DFT results

Formula, Space group, System, Functional, Remark, Result, lab value
GeSiO4, P21/c, "neutral point defect Si_{Ge}, 36 atoms/cell", PBE+rVV10L, -, calculated widest DOS gap near the Fermi level EF 2.718 eV; calculated gap between the highest occupied and lowest unoccupied levels 2.718 eV, -
SnGe2SiO8, C2/m, -, DFT-LDA, -, calculated widest DOS gap near the Fermi level EF 1.883 eV; calculated gap between the highest occupied and lowest unoccupied levels 1.883 eV, -
Y2TaNbO8, C2, "neutral O vacancy (site 2 of 4), 24-atom cell", GGA-PBEsol, -, calculated widest DOS gap near the Fermi level EF 2.457 eV; calculated gap between the highest occupied and lowest unoccupied levels 0.971 eV, -
GeHfO4, P63mc, "neutral point defect Ge_{Hf}, 36 atoms/cell", HSE06@PBE, -, calculated widest DOS gap near the Fermi level EF 5.877 eV; calculated gap between the highest occupied and lowest unoccupied levels 5.877 eV, -
Al3GaN4, Pm-3m, -, GGA-PBEsol, -, calculated widest DOS gap near the Fermi level EF 1.788 eV; calculated gap between the highest occupied and lowest unoccupied levels 1.788 eV, "Al0.75Ga0.25N (alloy, wurtzite, P63mc): band gap 5.25 eV (film, 300 K, deep-UV photoluminescence)"
MgZnSe2, P-4m2, "Fe substituting for Mg, 25% Fe", HSE06 hybrid DFT, doubtful, calculated widest DOS gap near the Fermi level EF 2.563 eV, -
MoSSe, P-6m2, -, PBE0, -, calculated widest DOS gap near the Fermi level EF 1.799 eV; calculated gap between the highest occupied and lowest unoccupied levels 1.799 eV, "MoSSe (P3m1): optical gap 1.78 eV (film, 1 layer, 0 K, photoluminescence of the neutral exciton)"
In3Ga2AlP6, P3m1, -, GGA-PBEsol, -, calculated widest DOS gap near the Fermi level EF 0.731 eV; calculated gap between the highest occupied and lowest unoccupied levels 0.731 eV, -
CsBe2BO3F2, R32, "N substituting for O, 1 in 12", HSE03, -, calculated widest DOS gap near the Fermi level EF 3.568 eV; calculated gap between the highest occupied and lowest unoccupied levels 3.390 eV; net μ_spin per cell 1 μB; maximum spin magnetic moment on a single atom 0.423 μB, undoped CsBe2BO3F2 (R32): optical gap 8.23 eV (UV absorption edge)
Al3GaO6, Cm, "neutral O vacancy (site 6 of 6), 30-atom cell", PBE+D3(BJ), -, calculated widest DOS gap near the Fermi level EF 2.692 eV; calculated gap between the highest occupied and lowest unoccupied levels 2.692 eV, "Al3GaO6 (alloy, R-3c): band gap 7.88 eV (film, XPS energy-loss onset)"
YAlPAs, Pmm2, "point defect S_{P}, site fraction 1/8", GGA-PBEsol, -, calculated widest DOS gap near the Fermi level EF 0.466 eV; calculated gap between the highest occupied and lowest unoccupied levels 0.000 eV, -
BeO, P42/mnm, "neutral Be vacancy, 32-atom cell", DFT-LDA, -, calculated widest DOS gap near the Fermi level EF 6.862 eV; calculated gap between the highest occupied and lowest unoccupied levels 0.000 eV, "undoped BeO (wurtzite, P63mc): band gap 10.6 eV"
Cs2LiLuCl6, Fm-3m, -, HSE06@PBE, -, calculated widest DOS gap near the Fermi level EF 6.857 eV; calculated gap between the highest occupied and lowest unoccupied levels 6.857 eV, -
SnGeO4, Cmmm, "neutral point defect Va_{Ge}, 24 atoms/cell", HSE06 hybrid DFT, -, calculated widest DOS gap near the Fermi level EF 1.180 eV; calculated gap between the highest occupied and lowest unoccupied levels 0.000 eV; net μ_spin per cell 4 μB; maximum spin magnetic moment on a single atom 0.585 μB, -
ScSi2NbO8, I-4m2, -, HSE06 hybrid DFT, -, calculated widest DOS gap near the Fermi level EF 4.495 eV; calculated gap between the highest occupied and lowest unoccupied levels 4.495 eV, -
GaZnAlO4, R3m, "neutral Ga-on-Al antisite, 28-atom cell", HSE06@PBE, -, calculated widest DOS gap near the Fermi level EF 3.726 eV; calculated gap between the highest occupied and lowest unoccupied levels 3.726 eV, -
Al6P5N, P31m, "neutral point defect Va_{P} (site 2 of 2), 36 atoms/cell", DFT-LDA, doubtful, calculated widest DOS gap near the Fermi level EF 0.759 eV, -
Sn2Si3Ge5, Imm2, -, r2SCAN meta-GGA, -, calculated widest DOS gap near the Fermi level EF 0.302 eV; calculated gap between the highest occupied and lowest unoccupied levels 0.302 eV, -
3C-SiC, -, "neutral point defect Va_{Si}, 54 atoms/cell", r2SCAN meta-GGA, -, calculated widest DOS gap near the Fermi level EF 0.809 eV; calculated gap between the highest occupied and lowest unoccupied levels 0.000 eV, "undoped SiC (3C, F-43m): band gap 2.3 eV (indirect)"
LaScSi2O7, C2, -, GGA-PBE, -, calculated widest DOS gap near the Fermi level EF 4.623 eV; calculated gap between the highest occupied and lowest unoccupied levels 4.623 eV, -
β-cristobalite SiO2, I-42d, -, HSE06@PBE, -, calculated widest DOS gap near the Fermi level EF 7.717 eV; calculated gap between the highest occupied and lowest unoccupied levels 7.717 eV, "SiO2 (quartz, P3121): band gap 9.0 eV (approximate)"
KFeSe2, C2/c, "point defect Co_{Fe}, site fraction 1/8", r2SCAN meta-GGA, -, calculated widest DOS gap near the Fermi level EF 0.455 eV; calculated gap between the highest occupied and lowest unoccupied levels 0.455 eV, -
cotunnite-type SnCl2, -, "point defect Al_{Sn}, doped with 25% aluminum", HSE06@PBE, -, calculated widest DOS gap near the Fermi level EF 1.765 eV; calculated gap between the highest occupied and lowest unoccupied levels 1.580 eV; net μ_spin per cell 1 μB; maximum spin magnetic moment on a single atom 0.271 μB, undoped SnCl2 (Pnma): band gap 3.9 eV
BeZnSe2, P3m1, -, PBE0@PBE, -, calculated widest DOS gap near the Fermi level EF 4.067 eV; calculated gap between the highest occupied and lowest unoccupied levels 4.067 eV, -
MgZnO2, P3m1, "point defect Ga_{Zn}, site fraction 1/9", GGA-PBE, -, calculated widest DOS gap near the Fermi level EF 1.652 eV; calculated gap between the highest occupied and lowest unoccupied levels 0.000 eV, Mg0.5Zn0.5O (alloy): band gap 4.5 eV (film)
ZnSiN2, R3m, -, PBE0, -, calculated widest DOS gap near the Fermi level EF 2.754 eV; calculated gap between the highest occupied and lowest unoccupied levels 2.754 eV, -
ilmenite-type LiAsO3, R-3, -, HSE06@PBE, -, calculated widest DOS gap near the Fermi level EF 5.794 eV; calculated gap between the highest occupied and lowest unoccupied levels 5.794 eV, -
InAlSb2, P-4m2, -, GGA-PBE, -, calculated widest DOS gap near the Fermi level EF 0.703 eV; calculated gap between the highest occupied and lowest unoccupied levels 0.703 eV, -
SrI2, Pnma, "point defect Te_{I} (3-fold site), site fraction 1/16", GGA-PBE, -, calculated widest DOS gap near the Fermi level EF 2.801 eV; calculated gap between the highest occupied and lowest unoccupied levels 0.488 eV, -
α-LiAlO2, R-3m, -, HSE06@PBE, -, calculated widest DOS gap near the Fermi level EF 8.706 eV; calculated gap between the highest occupied and lowest unoccupied levels 8.706 eV, -
SnGeSi2O8, Cmmm, "neutral point defect Va_{Si}, 24 atoms/cell", GGA-PBE, -, calculated widest DOS gap near the Fermi level EF 2.326 eV; calculated gap between the highest occupied and lowest unoccupied levels 0.000 eV, -
MgCdAl4O8, F-43m, -, HSE06@PBE, -, calculated widest DOS gap near the Fermi level EF 5.346 eV; calculated gap between the highest occupied and lowest unoccupied levels 5.346 eV, -